Relaxed structures from a DFT study of Ce on Sr's site in SrTiO3 (Pm-3m)

They can include metastable forms and reference structures, such as a clean host or a free molecule. Learned potentials proposed many of the starting structures, and made any amorphous part.

A periodic cell (1 Ce, 36 O, 11 Sr and 12 Ti atoms, charge +2), relaxed in DD-RSH-CAM with forces of up to 0.11 eV/Å left:
60
Lattice="3.9067 7.8133 3.9067 3.9067 3.9067 -7.8133 -3.9067 7.8133 -3.9067" pbc="T T T"
Ti 1.891 9.787 -9.785
O 0.035 9.68 -9.644
O 1.879 11.735 -9.626
Sr -0.023 11.711 -7.864
O 1.943 6.006 -7.786
O 2.025 9.675 -7.788
O 1.943 13.763 -7.79
O 2.219 3.924 -6.119
Ti 1.989 5.873 -5.939
O 3.934 5.989 -5.874
O -1.878 7.828 -5.902
Ti -1.942 9.752 -5.913
O -0.002 9.83 -5.888
Ti 1.933 9.756 -5.903
O 2.016 11.722 -5.929
Ti 1.894 13.647 -5.941
O 3.945 13.71 -5.878
O 3.938 9.724 -5.78
O 0.011 13.611 -5.831
O 1.913 15.649 -5.789
O 1.899 7.822 -5.743
O 5.891 11.727 -5.582
Sr -0.02 7.802 -3.954
Sr -0.005 11.698 -3.972
Sr 3.876 11.712 -3.955
O 1.875 2.079 -3.882
O 1.998 5.72 -3.904
O -2.175 6.118 -3.88
Sr 3.873 7.79 -3.932
O -1.933 9.622 -3.867
O 6.077 9.737 -3.895
O 1.921 9.874 -3.886
O 1.974 13.609 -3.874
Sr 3.887 15.618 -3.937
O 2.043 7.824 -2.053
Ti 1.895 5.837 -2.039
O 0 5.947 -2.034
Ti -1.989 9.718 -2.018
Ti 1.906 9.737 -2.019
Ti 5.841 9.741 -2.004
O 3.965 9.89 -2.03
O -1.828 11.751 -2.037
Ti 2 13.641 -2.028
O 0.027 9.695 -1.909
O 3.911 13.574 -1.884
O 0 13.925 -1.92
O 1.856 3.893 -1.826
O 1.863 11.761 -1.816
Sr -0.027 3.888 -0.055
Sr -0.044 7.807 -0.059
Sr 3.898 7.793 -0.096
O 1.919 5.989 0.025
O 2.047 9.642 0.037
Sr -0.03 11.684 -0.043
Sr 3.891 11.709 -0.047
O 2.073 11.718 1.828
Ti 1.896 5.787 1.861
Ti 1.899 9.805 1.889
O 3.918 9.52 2.162
Ce 3.773 7.682 3.601

A periodic cell (1 Ce, 36 O, 11 Sr and 12 Ti atoms, charge +1, net moment 1 μB), relaxed in DD-RSH-CAM with forces of up to 0.15 eV/Å left:
60
Lattice="3.9067 7.8133 3.9067 3.9067 3.9067 -7.8133 -3.9067 7.8133 -3.9067" pbc="T T T"
O 0.015 9.754 -9.762
O 1.892 11.726 -9.723
O 1.964 5.908 -7.808
O 1.985 9.713 -7.816
Sr -0.009 11.717 -7.848
O 1.939 13.731 -7.812
Ti 1.94 5.868 -5.893
O 3.919 5.874 -5.921
Ti -1.96 9.761 -5.9
O 0.007 9.801 -5.877
Ti 1.938 9.766 -5.89
O 1.99 11.722 -5.913
Ti 1.928 13.661 -5.901
O 3.926 13.703 -5.881
O 1.936 7.812 -5.803
O 3.923 9.744 -5.84
O 0.015 13.641 -5.842
O 1.932 15.636 -5.806
O 5.877 11.727 -5.739
O 1.927 2.033 -3.903
O 1.994 5.79 -3.908
O -2.039 6.003 -3.901
Sr -0.013 7.811 -3.936
Sr 3.894 7.807 -3.937
O -1.958 9.662 -3.901
O 5.932 9.731 -3.901
O 1.94 9.831 -3.904
Sr -0.014 11.712 -3.941
Sr 3.9 11.711 -3.944
O 1.973 13.617 -3.895
Sr 3.89 15.623 -3.934
O 5.972 11.727 -2.081
Ti -1.965 5.85 -1.97
O 0.009 5.907 -1.994
Ti 1.939 5.852 -1.995
O 2.005 7.819 -2.021
Ti 5.839 9.749 -1.991
Ti -1.963 9.759 -1.985
Ti 1.935 9.752 -1.995
O 3.926 9.82 -1.99
O -1.906 11.727 -2.019
Ti 1.947 13.656 -2.001
O 1.981 15.634 -1.999
O 0.012 1.87 -1.879
O 1.916 3.907 -1.878
O 0.01 9.729 -1.934
O 1.91 11.734 -1.877
O 3.918 13.629 -1.923
O 0.012 13.764 -1.937
Sr -0.013 3.894 -0.034
O 1.937 5.935 0.011
Sr -0.019 7.808 -0.032
Sr 3.893 7.802 -0.03
O 1.989 9.695 0.011
Sr -0.014 11.718 -0.032
Sr 3.894 11.71 -0.03
Ti 1.932 5.846 1.908
Ti 1.928 9.763 1.91
O 2.005 11.727 1.876
Ce 3.892 7.786 3.861

A periodic cell (1 Ce, 36 O, 11 Sr and 12 Ti atoms, net moment 2 μB), relaxed in DD-RSH-CAM:
60
Lattice="3.9067 7.8133 3.9067 3.9067 3.9067 -7.8133 -3.9067 7.8133 -3.9067" pbc="T T T"
O 0.005 9.798 -9.787
O 1.901 11.722 -9.806
O 1.972 5.851 -7.822
O 1.965 9.766 -7.826
Sr 0.001 11.723 -7.814
O 1.936 13.675 -7.829
O 3.912 5.827 -5.924
Ti 1.952 5.871 -5.858
O 1.97 7.809 -5.86
Ti -1.946 9.774 -5.866
O -0.006 9.752 -5.871
Ti 1.955 9.775 -5.858
O 1.944 11.722 -5.873
Ti 1.948 13.67 -5.864
O 3.917 13.657 -5.877
O 1.965 15.633 -5.866
O 0.002 5.861 -5.845
O 3.918 9.788 -5.845
O 5.924 11.723 -5.788
O 0.002 13.676 -5.849
Sr 0.004 3.908 -3.913
O 1.982 5.832 -3.92
Sr 0.009 7.818 -3.907
Sr 3.898 7.814 -3.906
O -1.97 9.721 -3.908
O 1.94 9.784 -3.91
O 5.92 9.784 -3.916
Sr 0.009 11.72 -3.918
Sr 3.897 11.72 -3.917
O 1.961 13.672 -3.904
Sr 3.904 15.627 -3.912
O -0.007 5.877 -1.983
Ti 1.958 5.866 -1.959
O 1.965 7.815 -1.981
Ti -1.947 9.771 -1.951
Ti 1.953 9.762 -1.966
O 3.918 9.784 -1.985
Ti 5.854 9.761 -1.955
O 5.908 11.721 -2.024
Ti 1.955 13.667 -1.967
O -0.001 1.924 -1.897
O 1.944 3.904 -1.928
Ti -1.947 5.856 -1.949
O -0.006 9.754 -1.944
O 1.941 11.727 -1.929
O -0.003 13.703 -1.942
O 1.913 15.629 -1.935
Sr 0 3.906 -0.004
O 1.942 5.894 0.004
Sr -0.001 7.813 -0.007
Sr 3.906 7.812 -0.01
O 1.98 9.738 0.006
O 5.844 9.786 -0.005
Sr 0 11.723 -0.003
O 1.89 13.731 -0.002
O 1.955 3.909 1.933
Ti 1.947 5.853 1.941
Ti 1.945 9.773 1.939
O 1.957 11.723 1.93
Ce 3.907 7.814 3.9

A periodic cell (36 O, 12 Sr and 12 Ti atoms), relaxed in DD-RSH-CAM with forces of up to 0.21 eV/Å left:
60
Lattice="3.9067 7.8133 3.9067 3.9067 3.9067 -7.8133 -3.9067 7.8133 -3.9067" pbc="T T T"
Sr 0.002 11.719 -11.714
Ti 1.945 9.768 -9.773
O 0.016 9.751 -9.736
O 1.949 11.726 -9.712
O 1.954 5.898 -7.788
Sr 3.903 7.812 -7.81
O 1.979 9.735 -7.792
Sr -0.004 11.716 -7.819
Sr 3.903 11.72 -7.811
O 1.951 13.713 -7.792
Sr 3.902 15.627 -7.811
O 1.987 3.913 -5.876
Ti 1.951 5.86 -5.866
O 3.922 5.883 -5.853
O -1.922 7.821 -5.871
Ti -1.958 9.763 -5.863
O 0.016 9.794 -5.856
Ti 1.946 9.764 -5.871
O 1.989 11.726 -5.875
Ti 1.943 13.671 -5.869
O 3.922 13.702 -5.855
Ti 5.851 13.674 -5.867
O 0.018 5.842 -5.828
O 1.943 7.818 -5.802
O 3.917 9.75 -5.827
O 5.857 11.725 -5.802
O 0.018 13.655 -5.828
O 1.941 15.633 -5.802
O 1.951 1.998 -3.881
O 1.982 5.827 -3.88
O -1.954 5.9 -3.883
Sr -0.003 7.814 -3.914
Sr 3.903 7.813 -3.914
O -1.93 9.738 -3.883
O 5.884 9.739 -3.883
O 1.955 9.811 -3.884
Sr -0.006 11.718 -3.912
Sr 3.905 11.721 -3.915
O 1.98 13.638 -3.882
Sr 3.897 15.624 -3.91
O -1.916 3.919 -1.969
Ti 1.944 5.855 -1.962
O 1.992 7.82 -1.967
Ti -1.96 9.763 -1.959
Ti 1.944 9.759 -1.966
Ti 5.854 9.762 -1.955
O -1.916 11.718 -1.971
Ti 1.951 13.668 -1.96
O 0.015 1.937 -1.919
O 1.942 3.917 -1.894
O 0.017 5.89 -1.948
O 0.012 9.75 -1.92
O 3.92 9.796 -1.949
O 1.944 11.725 -1.895
O 0.013 13.698 -1.945
O 1.951 5.901 0.021
Sr 3.906 7.809 -0.001
O 1.98 9.736 0.021
Sr 3.902 11.717 -0.003
Ti 1.947 5.858 1.949
